Simulation summary

Q: What does PET-OMat-S (machine-learned potential) give for Os4FeGa5 (space group P4/mmm, no. 123)?
A: The mean atomic volume is 14 A^3/atom.

Q: What does r2SCAN meta-GGA give for Ti4Au3 (space group I4/mmm, no. 139)?
A: The mean atomic volume is 17 A^3/atom.

Task: estimate the GGA-PBEsol result for In2Ga5PSb6 (space group R3m, no. 160).
Answer: mean atomic volume 29 A^3/atom

Q: What does r2SCAN+D3(BJ)-ATM give for sodium oxide (space group Fd-3m, no. 227) (+1% biaxial strain in the (111) plane)?
A: The mean atomic volume is 41 A^3/atom.
In experiments on unstrained Na2O (Fm-3m), the volume is 14.25 Å³/atom (diffraction).

Q: What does r2SCAN+D3(BJ)-ATM give for C10H12N2O4 (space group P-1, no. 2)?
A: The mean atomic volume is 9 A^3/atom.
Experiment gives C10H12N2O4 (P-1) a volume of 9.23 Å³/atom (294 K, diffraction).

Q: What does HSE06 hybrid DFT give for PdAl2 (space group Fm-3m, no. 225) (-1.5% biaxial strain in the (110) plane)?
A: The mean atomic volume is 17 A^3/atom.

Q: What does r2SCAN meta-GGA give for Ta5Sn3 (space group I4/mcm, no. 140)?
A: The mean atomic volume is 19 A^3/atom.

Q: What does r2SCAN+rVV10 give for Cu8Ga (space group I4/mmm, no. 139)?
A: The mean atomic volume is 12 A^3/atom.

Task: estimate the r2SCAN meta-GGA result for platinum tribromide (space group P321, no. 150).
Answer: mean atomic volume 28 A^3/atom
In the lab, PtBr3 (R-3) shows a volume of 27.06 Å³/atom (diffraction).

Task: estimate the MACE-MPA-0 (machine-learned potential) result for ordered Hf0.5Zr0.5N (space group P-6m2, no. 187).
Answer: mean atomic volume 12 A^3/atom

Q: What does r2SCAN meta-GGA give for Y3PdNiCuSi3 (space group P-6) (+1.2% biaxial strain in the (0001) plane)?
A: The mean atomic volume is 18 A^3/atom.

Task: estimate the optB88-vdW result for TaMo2W3Al2 (space group C2, no. 5).
Answer: mean atomic volume 16 A^3/atom

Q: What does GAM give for pyrite-type palladium diselenide (at 10 GPa)?
A: The mean atomic volume is 20 A^3/atom.
Measurements on PdSe2 (Pbca) at ambient pressure find a volume of 21.20 Å³/atom (diffraction).

Task: estimate the r2SCAN+rVV10 result for C4H15B11Br6Ge (space group P-1).
Answer: mean atomic volume 13 A^3/atom

Task: estimate the DFT-LDA result for Hf3Rh (space group Cmcm, no. 63).
Answer: mean atomic volume 19 A^3/atom

Q: What does GGA-PBEsol give for LiBa2CuP2 (space group P-6m2, no. 187)?
A: The mean atomic volume is 24 A^3/atom.

Task: estimate the PET-OMAD-S (machine-learned potential) result for Ag2AuAl (space group P4/mmm, no. 123).
Answer: mean atomic volume 16 A^3/atom

Q: What does r2SCAN+rVV10 give for Pb3CdS4 (space group P-43m, no. 215)?
A: The mean atomic volume is 33 A^3/atom.

Q: What does GGA-PBEsol give for CsCl-type CoSi (space group Pm-3m) (spins ferromagnetic)?
A: The mean atomic volume is 11 A^3/atom.

Task: estimate the GGA-PBEsol result for rock-salt yttrium nitride (+1.6% biaxial strain in the (110) plane).
Answer: mean atomic volume 15 A^3/atom
Measurements on unstrained YN (Fm-3m) find a volume of 14.50 Å³/atom (diffraction).

Q: What does r2SCAN+D4 give for SbS (space group P-3m1, no. 164) (+0.5% biaxial strain in the (0001) plane)?
A: The mean atomic volume is 26 A^3/atom.

Q: What does r2SCAN+rVV10 give for ReMo2Te6 (space group C2/m, no. 12)?
A: The mean atomic volume is 26 A^3/atom.

Q: What does rev-vdW-DF2 give for GeS3 (space group P2_1/m, no. 11)?
A: The mean atomic volume is 22 A^3/atom.

Q: What does HSE06+D3 give for CdSb2S4 (space group R-3m, no. 166)?
A: The mean atomic volume is 23 A^3/atom.

Q: What does r2SCAN meta-GGA give for CaCuAs (space group P6_3/mmc, no. 194)?
A: The mean atomic volume is 20 A^3/atom.

Task: estimate the GFN1-xTB (tight binding) result for ordered Ga0.625Al0.375P (space group Amm2, no. 38) (-2% uniaxial strain along [001]).
Answer: mean atomic volume 22 A^3/atom

Task: estimate the r2SCAN meta-GGA result for Mg4Zn2S3Te3 (space group P3m1, no. 156) (at 3 GPa).
Answer: mean atomic volume 25 A^3/atom

Q: What does GGA-PBEsol give for Na2ScFeO4 (space group P2/m)?
A: The mean atomic volume is 11 A^3/atom.

Q: What does PET-OMAD-S (machine-learned potential) give for SrCu4Sb4 (space group I4/m, no. 87)?
A: The mean atomic volume is 21 A^3/atom.

Q: What does r2SCAN meta-GGA give for TiNi6Si (space group P4/mmm, no. 123)?
A: The mean atomic volume is 11 A^3/atom.

Task: estimate the PET-OMat-S+D3(BJ) (machine-learned potential) result for cesium hexachlorocerate(IV) (space group Fm-3m, no. 225).
Answer: mean atomic volume 34 A^3/atom
Measurements on Cs2CeCl6 (P-3m1) find a volume of 32.48 Å³/atom (diffraction).

Task: estimate the GGA-PBEsol result for Zn4Sn3SiP8 (space group C2, no. 5) (+2.4% biaxial strain in the (001) plane).
Answer: mean atomic volume 22 A^3/atom